Calculated properties

Compound & Symmetry & Case & experimental value & Theory & Ionisation energy [eV] \\
\hline
ordered Sc$_{0.5}$In$_{0.5}$N(110) & #123 & 6.9 Å film & - & r²SCAN+SOC & 3.9 \\
In$_{3}$P$_{2}$Sb(11$\bar{2}$0) & #156 & 6.5 Å film & - & DFT (PBEsol) & 5.0 \\
zinc-blende AlP & F-43m & (110) surface, 17.4 Å film & - & DFT (PBEsol) & 5.7 \\
ordered Cd$_{0.5}$Hg$_{0.5}$S$_{0.5}$Te$_{0.5}$(11$\bar{2}$0) & #160 & 6.6 Å film & - & DFT (PBEsol) & 5.4 \\
zincblende zinc selenide(110) & #216 & 6.0 Å film & ionisation energy 6.82 eV ((110) face) & DFT (PBE) & 5.6 \\
corundum-type indium oxide(0001) & #167 & 4.9 Å film & In2O3 (Ia-3): ionisation energy 8.15 eV & DFT (PBE) & 5.6 \\
HfO2 & Pca21 & (010) surface, 10.0 Å film & - & DFT (PBEsol) & 7.1 \\
BiSbSe$_{2}$Te & #12 & two-dimensional crystal, 2 layers & - & vdW-DF-cx & 5.4 \\
3R-molybdenum diselenide & - & two-dimensional crystal, 1 layer & - & PBE+D3(BJ) & 5.3 \\
AlGaN$_{3}$Sc(010) & #44 & 4.3 Å film & - & DFT (PBEsol) & 4.5 \\
InN & F-43m & (110) surface, 10.6 Å film & - & DFT (PBEsol) & 5.3 \\
Al$_{2}$As$_{2}$GaP(11$\bar{2}$0) & #156 & 5.9 Å film & - & DFT (PBE) & 5.3 \\
zinc-blende ZnS & F-43m & (110) surface, 9.5 Å film & ionisation energy 7.5 eV ((110) face, photoemission) & r2SCAN meta-GGA & 6.3 \\
AlBN$_{2}$(010) & #26 & 5.0 Å film & - & DFT (PBE) & 6.1 \\
AsGa$_{2}$InSb$_{2}$(11$\bar{2}$0) & #156 & 4.4 Å film & - & DFT (PBE) & 5.0 \\
Al$_{2}$BaP$_{2}$(11$\bar{2}$0) & #194 & 4.0 Å film & - & BLYP & 2.5 \\